First-principles data

We ran PBE on B₂Te₅ (I4/m) (remark: doubtful) and found that its average electron effective mass is 0.41 m₀. When Os₃NiSb₃As₅ (Pm) is calculated with PET-OMat-S (machine-learned potential), the atomic volume is 19 Å^3/atom. We ran HSE06@PBE on LaLuY₂O₆ (P3m1) (-0.75% biaxial strain parallel to (0001)) and found that its computed direct gap Eg,dir is 6.254 eV. When a two-dimensional crystal of Sn₃V₂O₈ (strained +2.4% along both in-plane axes) is calculated with revPBE, the direction-averaged hole mass mh (harmonic mean) is 1.601 m₀, the elastic strain energy is 1.880 meV atom⁻¹ and the mean normal membrane stress (tension positive) is 0.473 N/m. We ran PBE+D3(BJ) on BiGaSeTe₂ (R3m) and found that its ρ_calc is 7.228 g/cc, its avg. NN distance rNN is 2.877 angstrom, its lattice constant a is 4.109 angstrom, its c lattice constant is 28.89 angstrom and its average distance from the Ga site to its 6 nearest neighbors is 2.805 angstrom. When SiGe (R-3m) is calculated with rSCAN, the atomic volume is 21 Å^3/atom. We ran revTPSS on Pb₂BiVO₆ (P4/mmm) (remark: not the ground state) and found that its average DOS within approximately ±0.2 eV of the Fermi level is 0.071 states/eV per atom, its spin polarization near the Fermi level is 30.05 % and its largest local magnetic moment (spin contribution) is 0.949 μB. When a sheet of In2TeSe (+1.5% biaxial strain in its plane) is calculated with PBEsol, the computed band gap is 1.2 eV. When PbFCl-type BaFBr is calculated with PBEsol+D3, the direction-averaged hole mass mh (harmonic mean) is 1.035 m₀. When cubic perovskite lead metastannate is calculated with TASK, the average electron effective mass is 0.26 m₀. We ran LDA on WSe3 (P6/mmm) and found that its elastic stiffness coefficient c33 is 167.0 GPa, its elastic stiffness coefficient c44 is 14.76 GPa, its Poisson's ratio (Voigt–Reuss–Hill average) is 0.280, its longitudinal acoustic velocity (polycrystalline average) is 4.404 km/s, its speed of sound (shear waves, polycrystal) is 2.433 km/s and its Debye temperature from elastic wave velocities is 254.8 K. We ran rigid-ion Morse (force field) on Cu₂ZnSnO₄ (P3̄m1) (under an applied pressure of 8 GPa) and found that its atomic volume is 12 Å^3/atom. When SnPbCd₂Zn₄Te₈ (Pm) (+2.4% biaxial strain parallel to (010)) is calculated with PBE, the elastic strain energy is 5.162 meV atom⁻¹ and the mean biaxial stress (tension positive) is 1.069 GPa. We ran Buckingham (force field) on anatase TiO2 (I41/amd) (+2% biaxial strain in the (001) plane, other dimensions held) and found that its elastic strain energy is 13.77 meV atom⁻¹ and its mean biaxial stress (tension positive) is 9.145 GPa. We ran LDA on HfAg (P4/nmm) (remark: without LO-TO splitting) and found that its top zone-centre optical mode is 175 cm-1. When Ca₂BiNbO₆ (Pmm2) is calculated with LDA, the computed direct gap Eg,dir is 1.887 eV. Experiment gives unstrained GaInO3 (P63/mmc) a volume of 11.42 Å³/atom (diffraction). We ran PBEsol on GaInO₃ (R32) (-1.5% uniaxial strain parallel to [0001]) and found that its atomic volume is 11 Å^3/atom. When Ni₂Ge (dinickel germanide) (P6₃/mmc) is calculated with PBE, the average DOS within approximately ±0.2 eV of the Fermi level is 0.633 states/eV per atom. Measurements on unstrained Sr2MgWO6 (I4/m) find a highest zone-centre phonon of 857 cm⁻¹ (powder, Raman). When tetragonal strontium magnesium tungstate (-2% biaxial strain parallel to (001)) is calculated with PBE (remark: without LO-TO splitting), the top zone-centre optical mode is 830 cm-1. We ran PET-MAD-S 1.6 (machine-learned potential) on C15 CaPd₂ and found that its formation energy is -0.7 eV/atom. We ran r2SCAN on Zr₃Ge₃N₈ (C2) (-0.5% biaxial strain parallel to (100)) and found that its lattice constant a is 9.658 angstrom, its unit cell dimension b is 7.519 angstrom, its c lattice constant is 6.758 angstrom, its ρ_calc is 5.620 g/cc, its avg. NN distance rNN is 1.888 angstrom and its min. Zr–1NN distance is 2.019 angstrom. We ran MACE-MPA-0 (machine-learned potential) on CoZnOS (P3m1) (-1.2% biaxial strain in the (0001) plane) and found that its atomic volume is 16 Å^3/atom. In experiments on Rb2PtI6 (Fm-3m), the optical gap is 1.33 eV (powder). We ran PBE0@PBE on vacancy-ordered double perovskite rubidium hexaiodoplatinate and found that its computed band gap is 1.8 eV. We ran WC on Pb4C3Ge (R3m) (remark: doubtful: it includes the strain energy of another functional's geometry) and found that its formation energy is 1.3 eV/atom.